Computed values

compound, symmetry, case, functional, remark, result, experiment
GaAl2BN4, P1, -, PET-MAD-S 1.6 (machine-learned potential), "doubtful: the cells may differ in a second way, such as a distortion that only some of them made, so their differences needn't come from the stated change", Voigt–Reuss–Hill shear modulus 116.7 GPa; Young's modulus (Voigt–Reuss–Hill average) 292.7 GPa; highest Γ-point phonon frequency of the simulation cell 1298 cm⁻¹; energy relative to the ordered Pm structure -27.07 meV per atom; ν_H 0.254; longitudinal acoustic velocity (polycrystalline average) 9.416 km s⁻¹, -
BaMnAu2, P4/mmm, "+1% biaxial strain in the (110) plane, other dimensions held", PBEsol, -, ⟨d_NN⟩ 2.951 Å; minimum first-shell coordination distance d_min of Au 2.802 Å; largest Au–ligand distance in the first coordination shell 2.823 Å, -
YInB2N4, Cm, -, PBE, -, density 4.548 g/cm³; ⟨d_NN⟩ 1.685 Å; a-axis lattice constant 12.49 Å; b-axis lattice constant 2.880 Å; unit cell dimension c 6.497 Å; β (conventional cell) 118.4 degrees, -
Pb4SnSe5, I4/mmm, -1.2% biaxial strain in the (001) plane, PBEsol, -, (001) out-of-plane strain 0.213 %, -
CaHg2Sb2, I4/mmm, at 8 GPa, PBEsol, doubtful, volume change -13.58 %, -
hexagonal-diamond germanium, -, "+3% uniaxial strain along [11-20], other dimensions held", GFN1-xTB (tight binding), -, lowest optical-branch frequency at the BZ center (negative for an imaginary mode) 51.23 cm⁻¹, -
TiWSi4, Amm2, -, SCAN, -, mean density of states in a window of roughly ±0.2 eV centred on E_F 0.468 states/eV per atom, -
SnGeC14, P-4m2, "+1% biaxial strain in the (001) plane, other dimensions held", GFN1-xTB (tight binding), -, "theoretical direct gap E_g,dir 3.573 eV", -
Ta2TiC3, P-3m1, -0.75% biaxial strain in the (11-20) plane, SevenNet-l3i5 (machine-learned potential), -, volume 11 A^3/atom, -
Sc3MnGe3, Pnma, -, PBE, -, a-axis lattice constant 12.03 Å; b-axis lattice constant 4.005 Å; unit cell dimension c 10.61 Å, -
InGaPAs, P3m1, -, PET-MAD-S 1.6 (machine-learned potential), -, lowest optical-branch frequency at the BZ center (negative for an imaginary mode) 59.54 cm⁻¹, -
CaIrO3, Cmcm, -, PW91, -, mean density of states in a window of roughly ±0.2 eV centred on E_F 0.612 states/eV per atom, -
B2NP, P-6m2, -, LDA, -, CBM effective mass 0.08 m0, -
KLaRu2O6, I-42m, "+1.5% biaxial strain in the (001) plane, other dimensions held", PBEsol, -, magnetic moment 0.3 Bohr magnetons per atom, -
cubic perovskite LiWO3, Pm-3m, -, PBEsol, -, mean density of states in a window of roughly ±0.2 eV centred on E_F 0.197 states/eV per atom, -
BaPCl, Cc, -2% biaxial strain in the (001) plane, PET-OMAD-S (machine-learned potential), -, volume 29 A^3/atom, -
Ti3VC2N2, R-3m, +0.8% uniaxial strain along [0001], PBE, -, volume 10 A^3/atom, -
AgCuO2, C2/m, -2% biaxial strain in the (001) plane, PBE, doubtful, a-axis lattice constant 6.432 Å, "AgCuO2 (C2/m): a = 6.076, b = 2.809, c = 5.873 Å (neutron powder diffraction, on the paper's own axes)"
ZrSeTe, -, ultrathin sheet, HSE06, -, valence band maximum below the vacuum level 6.3 eV, -
ZnH2O2, -, ultrathin sheet, rSCAN, -, valence band maximum below the vacuum level 4.1 eV, -
hexagonal yttrium oxide, P-3m1, -, CHGNet 0.3.0 (machine-learned potential), -, volume 14 A^3/atom, Y2O3 (Ia-3): volume 14.81 Å³/atom (diffraction)
Fe2CoPtB2, Pma2, -, PET-OMat-S (machine-learned potential), -, volume 10 A^3/atom, -
ZrPt2NiGe4, Pm, -, PET-OMat-S (machine-learned potential), without LO-TO splitting, highest optical phonon frequency at Γ 241 cm⁻¹, -
VFe3N, Pm-3m, -, revPBE, doubtful, magnetic moment 0.7 Bohr magnetons per atom, -
CoNi3, Cmmm, -2% biaxial strain in the (001) plane, MACE-MPA-0 (machine-learned potential), -, volume 11 A^3/atom, -
CuSn2GeO4, Cm, -, rev-vdW-DF2, -, density 6.065 g/cm³; ⟨d_NN⟩ 2.025 Å; a-axis lattice constant 4.946 Å; b-axis lattice constant 4.511 Å; unit cell dimension c 10.95 Å; β (conventional cell) 101.2 degrees, -
TaW, Cmmm, -, PBEsol, -, a-axis lattice constant 3.206 Å; b-axis lattice constant 4.573 Å; unit cell dimension c 4.508 Å; density 18.33 g/cm³; ⟨d_NN⟩ 2.766 Å; minimum first-shell coordination distance d_min of Ta 2.766 Å, -
CsKSnCl6, F-43m, -2.4% uniaxial strain along [001], WC, doubtful, harmonic average of the effective mass of holes over crystal directions 1.818 m0, -
Ag3CuCo2Sn2, Amm2, -, PBEsol, -, theoretical E_gap 0.0 eV, -
LiNiAl2, Fm-3m, at 4 GPa, LDA, -, volume 12 A^3/atom, -
MgZn3O4, P3m1, +0.8% uniaxial strain along [1-100], LDA, -, theoretical E_gap 1.2 eV, "MgZn3O4 (alloy, P63mc): band gap 3.83 eV (film, optical absorption)"
In2GaYN4, Pm, at 1.5 GPa, HSE06@PBE, -, "theoretical direct gap E_g,dir 1.695 eV", -